Calculated properties

When MgZnNa4Si2Se8 (Amm2) (at 3 GPa) is calculated with LDA+U, the calculated smallest direct gap is 1.159 eV.
We ran GGA-PBEsol on BiF₆Tl (Fm3̄m) (+1.2% uniaxial strain along [001]) and found that its volume is 21.6 Å³ per atom.
We ran BEEF-vdW on PdSnTi₆ (P3) (remark: doubtful: it includes the strain energy of another functional's geometry) and found that its energy relative to the Pm-3 order is -21.19 meV/atom.
When Sn2TiS3Te3 (P3m1) (on the lattice of Sn2ZrS3Te3) is calculated with HSE12, the calculated band gap is 0.00 eV.
When C₁₇H₂₂B₁₀ (P1̄) is calculated with TASK (remark: doubtful), the mean electron mass is 7.25 electron masses.
We ran rigid-ion Morse (force field) on GeO₈SiZn₄ (C2/m) and found that its lowest optical phonon at the zone centre (negative if imaginary) is 75.81 cm⁻¹.
When H₆MgSn (P312) is calculated with r²SCAN, the elastic constant C13 is 17.67 GPa, the elastic constant C33 is 86.06 GPa, the elastic constant C44 is 33.04 GPa, the Poisson's ratio (Hill average) is 0.193, the longitudinal speed of sound in a polycrystal is 4.889 km/s and the transverse speed of sound in a polycrystal is 3.016 km/s.
We ran r²SCAN on AlNbO₆Pb₂ (Fm3̄m) and found that its volume is 12.1 Å³ per atom.
We ran TM on NiV (P4/mmm) (+1% uniaxial strain along [001]) and found that its volume is 11.7 Å³ per atom.
We ran r²SCAN+SOC on C₃Ge₅PbSi₇ (R3m) (at 8 GPa) and found that its calculated band gap is 0.00 eV.
We ran HISS on Cd7Cu (Cmmm) and found that its volume is 20.9 Å³ per atom.
We ran HSE on AlIn₃N₅Sc (R3m) and found that its mean electron mass is 0.19 electron masses.
When C₁₂H₄I₄Se₂S₄ (P1̄) is calculated with rVV10, the volume is 17.8 Å³ per atom.
When ZrPd4Au4 (I4/mmm) is calculated with EAM (force field), the shear modulus (Hill average) is 29.01 GPa, the Young's modulus (Hill average) is 81.81 GPa, the elastic constant C11 is 209.3 GPa, the elastic constant C12 is 107.0 GPa, the elastic constant C13 is 140.5 GPa and the elastic constant C33 is 168.1 GPa.
We ran r²SCAN on In₂O₆SnSr (R3̄) and found that its calculated smallest direct gap is 2.944 eV.
When InAlBAs3 (P3m1) (P3m1 order with 50% unlike pairs) is calculated with r²SCAN, the volume is 21.4 Å³ per atom.
When tetragonal lanthanum orthovanadate (I4₁/amd) is calculated with r²SCAN, the lattice constant a is 7.462 Å, the lattice constant c is 6.550 Å, the density is 4.623 g/cm³, the mean distance to the nearest neighbour is 1.841 Å, the shortest distance from O to its first shell of neighbours is 1.716 Å and the longest distance from O to its first shell of neighbours is 1.716 Å. In the lab, it shows a = 7.458, c = 6.542 Å (X-ray diffraction).
We ran Stillinger-Weber (force field) on Cd₂HgS₂Te (Cm) and found that its shear modulus (Hill average) is 26.87 GPa, its Young's modulus (Hill average) is 69.33 GPa, its Poisson's ratio (Hill average) is 0.290, its longitudinal speed of sound in a polycrystal is 3.835 km/s, its transverse speed of sound in a polycrystal is 2.084 km/s and its elastic Debye temperature is 229.0 K.
We ran GGA-PBEsol on AuMgPd₂ (P4₂/mmc) (on the lattice of Pd2AuTl) and found that its density of states within about 0.4 eV of the Fermi level is 0.327 states/eV per atom.
We ran GGA-PBEsol on CaMgPd₂Si₂ (P3̄m1) and found that its energy of formation is -0.70 eV per atom.
We ran r²SCAN on Br₂Li₄O (I4/mmm) and found that its volume is 14.9 Å³ per atom.
We ran HSE on MnAu (P4/mmm) (on the lattice of MnPd) and found that its net moment is 0.00 μB per atom.
We ran GGA-PBEsol on zinc pyroarsenate (P1̄) and found that its mean electron mass is 0.29 electron masses.
When Co₂Ti₅ (C2/c) (-2% uniaxial strain along [010]) is calculated with PET-OMat-S (machine-learned potential), the volume is 15.4 Å³ per atom.